DFT results

[r2SCAN+Gutzwiller] hexagonal Fe3GaGe2 [P6/mmm]: Gutzwiller mass enhancement m*/m = 1.25, Gutzwiller linear specific-heat coefficient γ per f.u. = 49.5 mJ/(mol K²), r.m.s. on-site magnetic moment per Cartesian component at the largest-moment site (Gutzwiller method) = 1.68 μ_B
[DFT-r2SCAN] cubic Mn3CoSi [P2_13]: enthalpy of formation = -0.28 eV atom⁻¹
[diffusion Monte Carlo on cohesion (with LDA's fixed nodes)] rhombohedral Mg4TeSe3 [R-3m]: DMC cohesive energy = 3.42 eV atom⁻¹
[the RPA on formation and cohesion (on r2SCAN's orbitals)] rhombohedral La2Rh7 [R-3m]: ΔEf^RPA = -0.394 eV atom⁻¹
[DFT-r2SCAN] SbSe2 [C2/m]: bulk modulus K = 22 GPa
[r2SCAN+rVV10] orthorhombic MnGe2Se4 [Pnma]: enthalpy of formation = -0.43 eV atom⁻¹
[DFT-r2SCAN] Ti2NH [P3m1], (10-12) surface: surface energy γ = 2.19 J m-2
[DFT-HSE06] monoclinic Sr2WO5 [C2/m]: calculated direct band gap = 4.16 eV, ρ_calc = 6.72 g cm⁻³, formation energy with respect to competing phases = -5 meV atom⁻¹; vs expt.: Sr2WO5 (Pna21): band gap = 4.0 eV (powder, UV-vis diffuse reflectance)